Computed values

At the HSEsol level, monoclinic BrCl2Sc2 (No. 12) shows a theoretical least direct gap of 1.21 eV, a density of 3.35 g/cm³ and an energy above competing phases of 25 meV/atom.
According to r2SCAN, trigonal O2Te (No. 152) has a volume of 16 Å³/atom. Measurements on O2Te (P41212) find a volume of 14.66 Å³/atom (diffraction).
At the r2SCAN level, Ta3Os3SiB2 (P-62m) shows a formation energy of -0.5 eV/atom.
According to r2SCAN, tetragonal ClFe3O6Sr2 (No. 113) has a density of 3.50 g/cm³, an energy above competing phases of 45 meV/atom and a cohesive energy of 5.20 eV/atom.
At the r²SCAN+rVV10 level, orthorhombic BrF5Fe2 (No. 44) shows a theoretical least direct gap of 1.67 eV.
According to G0W0@r²SCAN, SrZn(CN2)2 (I-42d) has a theoretical excess of the least direct gap over the band gap by G0W0, before the exciton of 0.34 eV.
At the r2SCAN level, Rb2BaOsO6 (R-3) shows a density of 5.60 g/cm³, an energy above competing phases of 4 meV/atom and a cohesive energy of 4.66 eV/atom.
According to r²SCAN+rVV10, rhombohedral C2MgN4Zn (No. 166) has a volume of 11 Å³/atom.